{"formula": "RbLiPdF6", "sg": "P312", "xc": "DD-RSH-CAM", "calculated smallest direct gap [eV]": 9.274}
{"formula": "YTlGeBr6", "sg": "P312, no. 149", "xc": "HSE06 hybrid DFT", "calculated smallest direct gap [eV]": 4.265, "hole mass (harmonic mean over directions) [m_e]": 1.962}
{"formula": "In3Ga2P5", "sg": "R3m", "xc": "r2SCAN meta-GGA", "calculated smallest direct gap [eV]": 0.988}
{"formula": "AgHg2LuSe2S2", "sg": "Cm, no. 8", "xc": "HISS", "calculated smallest direct gap [eV]": 1.248, "hole mass (harmonic mean over directions) [m_e]": 0.845}
{"formula": "PbZn4S4Te", "sg": "R3m", "case": "on the lattice of CdZn4S4Te", "xc": "optB88-vdW", "calculated smallest direct gap [eV]": 0.526}
{"formula": "InGaAl2P4", "sg": "Amm2, no. 38", "case": "under biaxial strain of +1% in the (001) plane, other dimensions fixed", "xc": "HSEsol", "calculated smallest direct gap [eV]": 2.067}
{"formula": "Ca4Bi2O", "sg": "I4/mmm", "case": "+2.25% shear strain between [001] and [110]", "xc": "PBE0", "calculated smallest direct gap [eV]": 2.451}
{"formula": "Rb3Ag3Sb2", "sg": "R-3m, no. 166", "case": "constrained to the Cs3Ag3Sb2 lattice", "xc": "WC", "calculated smallest direct gap [eV]": 1.307}
{"formula": "Mg2Zn3Se4Te", "sg": "R3m, no. 160", "xc": "HSE06 hybrid DFT", "calculated smallest direct gap [eV]": 1.547}
{"formula": "3R-MoSe2", "case": "ε_[11-20] = +0.75%, uniaxial", "experiment": "unstrained MoSe2 (2H, P63/mmc): smallest direct gap 1.69 eV (single crystal, 77 K, A exciton series limit, E perpendicular to c, exciton absorption series)", "xc": "B1WC", "calculated smallest direct gap [eV]": 2.230}
{"formula": "LuYTa2O8", "sg": "P2, no. 3", "case": "constrained to the LaYTa2O8 lattice", "xc": "DFT (PBEsol)", "calculated smallest direct gap [eV]": 4.317}
{"formula": "ordered Sc0.5In0.5N", "sg": "P3m1, no. 156", "xc": "HSE06 hybrid DFT", "calculated smallest direct gap [eV]": 2.438}
{"formula": "Cs2CdCl3I", "sg": "I4mm, no. 107", "xc": "r2SCAN meta-GGA", "calculated smallest direct gap [eV]": 3.198}
{"formula": "BaMg2Sb2O8", "sg": "R-3, no. 148", "case": "constrained to the BaMg2As2O8 lattice", "xc": "DD-RSH-CAM+SOC", "calculated smallest direct gap [eV]": 5.925}
{"formula": "Mg2Sn2SSe3", "sg": "Pmm2, no. 25", "xc": "HSE06 hybrid DFT", "calculated smallest direct gap [eV]": 1.438}
{"formula": "HgGaCl", "sg": "P3m1, no. 156", "xc": "HSE12", "calculated smallest direct gap [eV]": 2.297}
{"formula": "HfNBr", "sg": "P4/nmm, no. 129", "xc": "HSE06 hybrid DFT", "calculated smallest direct gap [eV]": 3.664}
{"formula": "weberite-type La3TaO7", "case": "ε_[100] = +1%, uniaxial", "experiment": "unstrained La3TaO7 (orthorhombic weberite, Cmcm): band gap 4.6 eV", "xc": "HSE06 hybrid DFT", "calculated smallest direct gap [eV]": 5.124}
{"formula": "ordered Mg0.4Zn0.6O", "sg": "I-4m2, no. 119", "case": "-2% equibiaxial strain in (001)", "experiment": "Mg0.4Zn0.6O (alloy, wurtzite, P63mc): optical gap 4.35 eV (film, 298 K, approximate, excitonic absorption edge, barrier layers, optical transmittance)", "xc": "HSE06 hybrid DFT", "calculated smallest direct gap [eV]": 3.101}
{"formula": "BaAsO3", "sg": "R3m, no. 160", "xc": "HSE06 hybrid DFT", "remark": "doubtful: two programs disagree under PBEsol", "calculated smallest direct gap [eV]": 3.199}
{"formula": "ordered Cd0.5Zn0.5Te", "sg": "P3m1, no. 156", "xc": "DD-r2SCANH", "calculated smallest direct gap [eV]": 1.789}
{"formula": "Ba4BiAsO8", "sg": "Cmmm, no. 65", "case": "ε_[100] = -1.5%, uniaxial", "xc": "DFT (PBEsol)", "calculated smallest direct gap [eV]": 1.924}
{"formula": "Al2InGaN4", "sg": "Amm2, no. 38", "xc": "HSE06 hybrid DFT", "calculated smallest direct gap [eV]": 2.918}
{"formula": "Mg2Al2S3Te2", "sg": "P-3m1", "case": "-2.4% biaxial strain in the (0001) plane, other dimensions held", "xc": "M06", "calculated smallest direct gap [eV]": 4.391}
{"formula": "PtS6F2", "sg": "C2/m", "case": "on the lattice of NiS6F2", "xc": "DD-r2SCANH+SOC", "calculated smallest direct gap [eV]": 3.095}
{"formula": "YScSbAsO8", "sg": "I-4m2, no. 119", "xc": "r2SCAN+D3(BJ)-ATM+SOC", "calculated smallest direct gap [eV]": 3.579}
{"formula": "BaGaPO", "sg": "P3m1", "xc": "PBEsol+D3", "calculated smallest direct gap [eV]": 1.701}
{"formula": "LiO", "sg": "P42/mnm, no. 136", "case": "at p = 10 GPa", "experiment": "LiO (P63/mmc) at ambient pressure: optical gap 3.0 eV (powder, 295 K, UV/Vis diffuse reflectance)", "xc": "SCAN", "calculated smallest direct gap [eV]": 4.367}
{"formula": "AlVO4", "sg": "F-43m, no. 216", "xc": "DD-RSH-CAM", "calculated smallest direct gap [eV]": 8.484}
{"formula": "Ag2HfWO6", "sg": "R-3", "case": "on the lattice of Na2HfWO6", "xc": "r2SCAN meta-GGA", "calculated smallest direct gap [eV]": 2.027}
{"formula": "CdGeAs2", "sg": "I-42d", "case": "on the lattice of ZnGeAs2", "experiment": "unstrained CdGeAs2 (chalcopyrite, I-42d): band gap 0.53 eV (298 K)", "xc": "r2SCAN+rVV10", "calculated smallest direct gap [eV]": 0.840}
{"formula": "chalcopyrite CuAlTe2", "case": "under biaxial strain of -2.4% in the (001) plane, other dimensions fixed", "experiment": "unstrained CuAlTe2 (I-42d): band gap 2.06 eV", "xc": "DFT (PBEsol)", "calculated smallest direct gap [eV]": 1.429}